1. (10-1)-oriented In4Bi3 surface (No. 11): r2SCAN+rVV10 (remark: perhaps lowered by a distortion) specific surface energy 0.51 J m-2
2. ordered AlGe0.5Si0.5As (No. 156): r²SCAN ρ_calc 3.76 g/cc, crystal binding energy relative to isolated atoms 3.94 eV per atom
3. La3TeI7 (No. 156): HSE06 with spin-orbit coupling HSE06 spin splitting at the conduction band minimum 0.000 meV, energy gap Eg from the HSE06 hybrid functional with spin–orbit interaction 2.83 eV, fraction of the valence-band-edge spin texture along a single axis (HSE06) 50 %, VB-edge spin splitting Δv from HSE06 29 meV, linear-in-k spin-splitting parameter of the valence band edge from HSE06 0.29 eV Å, Rashba parameter at the conduction band minimum (HSE06) 0.01 eV Å
4. PbCoGeO4 (No. 4): r2SCAN+U cell volume per atom 15.2 Å^3/atom
5. CrB-type SrGe: r2SCAN+rVV10 bulk elastic modulus 44 GPa
6. ordered Cd0.25Zn0.75Se (No. 186), bands: hse06, direction: fastest, kelvin: 300, field: 100, length: 50: ensemble Monte Carlo (on r2SCAN's valleys corrected by HSE06) electron peak velocity v_peak 1.85 10⁷ cm/s, applied field needed to bring electrons to 90% of their highest drift velocity 21 kV/cm, threshold field Eth for peak electron velocity 27 kV/cm, (v_peak − vd(2E_peak))/v_peak for electrons 31 %, electron drift velocity at 100 kV/cm 0.87 10⁷ cm/s, electron ⟨E⟩ at 100 kV/cm 1.166 eV
7. (100)-oriented BeZn2SnP2Te2 surface (No. 115): r2SCAN+rVV10 (remark: may be polar) specific surface energy 0.77 J m-2
8. Cr3Si-type Zr3Hg: r²SCAN cell volume per atom 21.8 Å^3/atom [lab value: volume = 21.48 Å³/atom (diffraction)]